SrCuBi (space group P-6m2, #187)
functional: MS-PBEl
volume: 28.6 Å³/atom

NbMo<sub>2</sub>S<sub>3</sub>Se<sub>3</sub> (space group P3m1, #156), uniaxially strained by +0.5% along [1-100]
functional: r2SCAN+D3(BJ)
volume: 19.6 Å³/atom

niobium diselenide (NbSe<sub>2</sub>) (space group P6<sub>3</sub>/mmc, #194), uniaxially strained by +1.5% along [1-100]
functional: GFN1-xTB (tight binding)
volume: 17.5 Å³/atom
experimental value: unstrained NbSe2 (P-6m2): volume = 22.24 Å³/atom (diffraction)

molybdenum diselenide (MoSe<sub>2</sub>) (space group P2<sub>1</sub>/m, #11)
functional: rev-vdW-DF2
volume: 21.3 Å³/atom

MgCd<sub>2</sub>S<sub>2</sub>Se (space group I4mm, #107)
functional: MACE-MPA-0 (machine-learned potential)
volume: 21.0 Å³/atom

Fe<sub>2</sub>PtPd<sub>3</sub>Ir<sub>2</sub> (space group Pmmm, #47)
functional: r²SCAN
volume: 14.3 Å³/atom

PdCu<sub>4</sub>Ag (space group F-43m, #216)
functional: MACE-MPA-0 (machine-learned potential)
volume: 13.5 Å³/atom

Nb<sub>5</sub>Se<sub>4</sub> (space group I4/m, #87), ε<sub>biax</sub> = +3% in the (110) plane
functional: MACE-MPA-0 (machine-learned potential)
volume: 19.7 Å³/atom